First-principles data

GdBi in Fm-3m, +0.8% biaxial strain in the (111) plane by DFT-PBEsol → lattice constant a 6.310 Å, crystallographic density D_x 9.683 g/cm³, average distance from each atom to its closest neighbor 3.155 Å, shortest bond length from Bi to its first coordination sphere 3.155 Å, longest Bi–X distance (X = first-shell neighbor) 3.155 Å, strain along the (111) plane normal -0.822 %; vs experiment: unstrained GdBi (Fm-3m): a = 6.295 Å
lithium bismuthate in No. 161 by MACE-MPA-0 (machine-learned potential) → lowest zone-center optical phonon frequency (negative if imaginary) 114.5 1/cm
ordered Hf0.5Ti0.5Se2 in No. 65, uniaxial strain ε = +1.5% along [100] by PET-MAD-S 1.6 (machine-learned potential) → energy relative to the unstrained structure 2.412 meV/atom, uniaxial stress σ (positive in tension) 2.113 GPa
GaAlPSb in R3m by DFT-PBE → E_form -0.23 eV atom⁻¹